DFT results

Compound; Space group; Theory; Remark; Result; lab value
MgCoF₆; R-3; GW (G0W0@r2SCAN); -; "theoretical lowest direct bandgap 3.34 eV; theoretical band gap in the presence of spin-orbit coupling 3.33 eV; QP weight at the VBM 0.67; CBM quasiparticle weight Z 0.66"; -
Li₂MoOF₅; Cm; DFT-HSE06; -; theoretical lowest direct bandgap 3.41 eV; -
KGaTi₂O₆; C2/c; DFT-HSE06; -; "theoretical lowest direct bandgap 5.18 eV; theoretical band gap in the presence of spin-orbit coupling 5.16 eV"; -
Rb₂GeSi₃O₉; P6₃/m; DFT-HSE06; -; "theoretical lowest direct bandgap 6.63 eV; theoretical band gap in the presence of spin-orbit coupling 6.27 eV"; -
TiS₃; Cmcm; GW (G0W0@r2SCAN); -; "theoretical lowest direct bandgap 1.04 eV; QP weight at the VBM 0.73; CBM quasiparticle weight Z 0.71"; TiS3 (P21/m): band gap 0.9 eV (77 K, photocurrent spectroscopy)
MnGeI₄; C2/m; DFT-HSE06; -; "theoretical lowest direct bandgap 2.96 eV; theoretical band gap in the presence of spin-orbit coupling 2.84 eV"; -
CsNaCuAs; P2₁/m; DFT-HSE06; -; "theoretical lowest direct bandgap 1.69 eV; theoretical band gap in the presence of spin-orbit coupling 1.24 eV"; -
Na₂UBr₆; P-31m; DFT-HSE06; -; theoretical lowest direct bandgap 3.11 eV; -
Y4Te3Se2S2; C2/m; DFT-HSE06; -; "theoretical lowest direct bandgap 2.13 eV; theoretical band gap in the presence of spin-orbit coupling 1.99 eV; theoretical direct gap E_g,dir with spin-orbit coupling included 2.04 eV"; -
Tl₃HgZn₂F₉; P-3m1; DFT-HSE06; -; "theoretical lowest direct bandgap 4.47 eV; theoretical band gap in the presence of spin-orbit coupling 4.33 eV; theoretical direct gap E_g,dir with spin-orbit coupling included 4.40 eV"; -
CrGeS₃; P2₁/m; r2SCAN+rVV10; -; theoretical lowest direct bandgap 0.86 eV; -
CsAgAu₂Se₂; C2/m; DFT-HSE06; -; "theoretical lowest direct bandgap 2.43 eV; theoretical band gap in the presence of spin-orbit coupling 2.05 eV; theoretical direct gap E_g,dir with spin-orbit coupling included 2.31 eV"; -
BaAg2SiTe2S2; C2; DFT-HSE06; -; "theoretical lowest direct bandgap 1.31 eV; theoretical band gap in the presence of spin-orbit coupling 1.31 eV; theoretical direct gap E_g,dir with spin-orbit coupling included 1.31 eV"; -
RbY₅Po₈; C2/m; r2SCAN+rVV10; -; "theoretical lowest direct bandgap 1.07 eV; theoretical band gap in the presence of spin-orbit coupling 0.20 eV"; -
PbSnTe₂; R-3m; DFT-HSE06; -; "theoretical lowest direct bandgap 0.66 eV; theoretical band gap in the presence of spin-orbit coupling 0.06 eV; theoretical direct gap E_g,dir with spin-orbit coupling included 0.06 eV"; -
NdSBr; P21/c; GW (G0W0@r2SCAN); 4f levels left out; "theoretical lowest direct bandgap 4.28 eV; QP weight at the VBM 0.77; CBM quasiparticle weight Z 0.81"; -
ordered BeSe₀.₅S₀.₅; I-42d; DFT-HSE06; -; "theoretical lowest direct bandgap 3.69 eV; theoretical band gap in the presence of spin-orbit coupling 3.61 eV"; -
Hg₃HfS₂Cl₆; P2₁/c; DFT-HSE06; -; "theoretical lowest direct bandgap 4.07 eV; theoretical band gap in the presence of spin-orbit coupling 4.03 eV; theoretical direct gap E_g,dir with spin-orbit coupling included 4.05 eV"; -
La₃Cu₃Sb₄; I-43d; DFT-HSE06; -; "theoretical lowest direct bandgap 0.56 eV; theoretical band gap in the presence of spin-orbit coupling 0.41 eV; theoretical direct gap E_g,dir with spin-orbit coupling included 0.46 eV"; -
Rb₂YBiO₄; P2/m; DFT-HSE06; -; "theoretical lowest direct bandgap 3.41 eV; theoretical band gap in the presence of spin-orbit coupling 2.53 eV; theoretical direct gap E_g,dir with spin-orbit coupling included 2.96 eV"; -
HgZnCoF₆; P-31c; DFT-HSE06; -; "theoretical lowest direct bandgap 2.49 eV; theoretical band gap in the presence of spin-orbit coupling 2.49 eV"; -
RbSmTe₂; R-3m; DFT-HSE06; 4f levels left out; "theoretical lowest direct bandgap 2.77 eV; theoretical band gap in the presence of spin-orbit coupling 1.60 eV; theoretical direct gap E_g,dir with spin-orbit coupling included 2.55 eV"; -
Ag₃BiBr₂Cl₆; C2/m; DFT-HSE06; -; theoretical lowest direct bandgap 0.47 eV; -
Ra₂BiIrO₆; Fm-3m; DFT-HSE06; -; theoretical lowest direct bandgap 1.25 eV; -